{"formula": "rhombohedral MnPdTe2", "sg": "R3m, #160", "case": "two-dimensional (2D) nanosheet, 1 layer", "xc": "hybrid DFT (HSE06)", "remark": "doubtful", "work function [eV]": 5.32}
{"formula": "La2Cu3Al", "sg": "P63/mmc", "case": "neutral La-on-Al antisite, 36-atom cell", "xc": "DFT (PBEsol)", "density of states within about 0.4 eV of the Fermi level [states/eV per atom]": 0.648}
{"formula": "monoclinic Ca3LaPt8", "sg": "Cm, #8", "case": "yttrium incorporated on the calcium sublattice (next to 4 Ca and 12 Pt), 1 in 9", "xc": "DFT (r2SCAN)", "density of states within about 0.4 eV of the Fermi level [states/eV per atom]": 0.567}
{"formula": "orthorhombic ZrSnS4", "sg": "Imma, #74", "xc": "optB88-vdW", "shear modulus (Hill average) [GPa]": 24.28, "Young's modulus (Hill average) [GPa]": 60.72, "Poisson's ratio (Hill average)": 0.251, "longitudinal speed of sound in a polycrystal [km/s]": 4.333, "transverse speed of sound in a polycrystal [km/s]": 2.500, "elastic Debye temperature [K]": 286.1}
{"formula": "tetragonal ZrTiPt2Si2", "sg": "P-4m2, #115", "case": "neutral antisite zirconium on the titanium sublattice, 48-atom cell, from the pure elements", "xc": "vdW-DF-cx", "remark": "doubtful: it includes the strain energy of another functional's geometry", "formation energy [eV]": -0.27}
{"formula": "UOSe", "sg": "P4/nmm", "expt.": "ordered moment = 2.21 μB (for U, 4.2 K)", "xc": "PBEsol+SOC", "largest spin moment on one atom [μB]": 1.561, "largest orbital moment on one atom, in size [μB]": 2.097}
{"formula": "tetragonal ScTi2Ru3", "sg": "P4/mmm, #123", "case": "gold incorporated on the ruthenium sublattice (next to 6 Ru and 8 Ti), 1 in 12", "xc": "PET-OMat-S (machine-learned potential)", "substitution energy [eV]": 0.76}
{"formula": "Ni6Ga8Al", "sg": "R-3", "xc": "HISS", "density of states within about 0.4 eV of the Fermi level [states/eV per atom]": 0.198}